Simulation summary

Mg2TiGeO6 (space group No. 146), +1% biaxial (0001) strain at constant perpendicular cell length
functional: BLYP
electron effective mass m*: 1.26 m₀

La2YLuO6 (space group No. 156)
functional: SCAN
electron effective mass m*: 1.04 m₀

Sc2InGaO6 (space group No. 164), +0.8% equibiaxial strain in (0001)
functional: rev-vdW-DF2
electron effective mass m*: 0.29 m₀

ZnSnO2 (space group No. 99)
functional: r²SCAN
electron effective mass m*: 0.53 m₀

KNaAl2Te4 (space group No. 97)
functional: r²SCAN
electron effective mass m*: 0.34 m₀

Ca2ZrSnO6 (space group Amm2)
functional: LAK
electron effective mass m*: 0.48 m₀

In3GaSe4 (space group No. 156), uniaxially strained by +1.5% along [1-100], zero transverse strain
functional: PBE+D3(BJ)
remark: doubtful: the gap is so narrow that the bands may be inverted
electron effective mass m*: 0.06 m₀

ReSSe (space group P-1), +2% biaxial strain in the (001) plane
functional: PBE+D3(BJ)
remark: doubtful
electron effective mass m*: 0.71 m₀

BaSr2Cl6 (space group No. 174), -1.5% equibiaxial strain in (0001)
functional: r²SCAN
electron effective mass m*: 0.59 m₀

SnGe3Te4 (space group No. 8), -1% equibiaxial strain in (001)
functional: PBEsol
remark: doubtful: the gap is so narrow that the bands may be inverted
electron effective mass m*: 0.14 m₀

Cs2Sn2Cl5Br (space group No. 65)
functional: LDA
electron effective mass m*: 0.11 m₀

SnGeSiO6 (space group No. 3)
functional: PBE
electron effective mass m*: 0.48 m₀

Cs2Pt3S2Se2 (space group Fmm2), +1.5% uniaxial strain along [100]
functional: LDA
remark: doubtful
electron effective mass m*: 0.95 m₀

β-GaN
functional: rev-vdW-DF2
electron effective mass m*: 0.13 m₀
lab value: electron mass = 0.15 m_e (zincblende)

Be2Zn3Se2Te3 (space group No. 160)
functional: r²SCAN
electron effective mass m*: 0.17 m₀

Ga4Se3S (space group No. 156), +1.8% shear, axes [11-20] and [0001]
functional: vdW-DF
electron effective mass m*: 0.14 m₀

CrMoO6 (space group No. 11), -1.5% equibiaxial strain in (001)
functional: rev-vdW-DF2
electron effective mass m*: 1.37 m₀

B3N2P (space group No. 8), uniaxially strained by +2.4% along [010], zero transverse strain
functional: LDA
electron effective mass m*: 0.47 m₀

GeSi2O6 (space group No. 21), -1.6% equibiaxial strain in (010)
functional: PBEsol+D3(BJ)
electron effective mass m*: 0.59 m₀

Ca2PbSnF8 (space group No. 99)
functional: LDA
electron effective mass m*: 0.64 m₀

cubic double perovskite Sr2AlSbO6, 15 GPa
functional: PBE+D4
electron effective mass m*: 0.35 m₀

Sn2BiPCl2, two-dimensional crystal
functional: PBEsol
electron effective mass m*: 0.09 m₀

Ba4TiSnO8 (space group No. 12)
functional: PBEsol
remark: doubtful
electron effective mass m*: 2.14 m₀

wurtzite AlSb
functional: PBE
electron effective mass m*: 0.15 m₀
lab value: AlSb (F-43m): electron mass = 0.3 m_e (approximate)

WMoSe3Te (space group No. 156), -2.25% strain applied along the [11-20] axis
functional: rev-vdW-DF2
remark: doubtful
electron effective mass m*: 0.52 m₀

GeSi2N4 (space group No. 11)
functional: GFN1-xTB (tight binding)
electron effective mass m*: 1.00 m₀

MgZn3O4 (space group No. 156), +1.5% equibiaxial strain in (0001)
functional: PBE
electron effective mass m*: 0.20 m₀

Ga6Al2NP7 (space group Pm)
functional: RPBE
electron effective mass m*: 0.17 m₀

InAlB2N4 (space group No. 156)
functional: LDA
electron effective mass m*: 0.58 m₀

SnSi5C6 (space group P3m1), +2.4% biaxial strain in the (0001) plane
functional: PBE+D3
electron effective mass m*: 0.40 m₀

Zr3Ge3N8 (space group Imm2), -1% uniaxial strain along [001]
functional: PBEsol
electron effective mass m*: 0.25 m₀

wurtzite CuCl (space group No. 186), +0.8% strain applied along the [1-100] axis
functional: LDA
electron effective mass m*: 0.18 m₀
lab value: unstrained CuCl (F-43m): electron mass = 0.43 m_e (experimental value from a literature table)